Calculated properties

Crystal	Symmetry	experiment	Method	Volume [Å3/atom]
Fe3Pd	P4/mmm	Fe3Pd (Pm-3m): volume 13.91 Å³/atom (diffraction)	r2SCAN	13
K2Ti4O9	P21/m	-	r2SCAN+U	14
Rb8Au2O	Cmmm	-	r2SCAN	52
TaVW5Re	R3m	-	r2SCAN	16
LiPd2Be15	P-6m2	-	r2SCAN	9
BiSc2Te2	R-3m	-	r2SCAN	31
LiMo2N3	R-3m	-	PBEsol	9
PtBi3	Im-3	-	r2SCAN+rVV10	30
TbVB4	Cmmm	-	r2SCAN	10
Ac3S4	I-43d	-	r2SCAN+rVV10	26
Sc4As3Se	Pm-3m	-	r2SCAN+rVV10	20
Pt4Ge3Sb2Te3	P1	-	r2SCAN+rVV10	21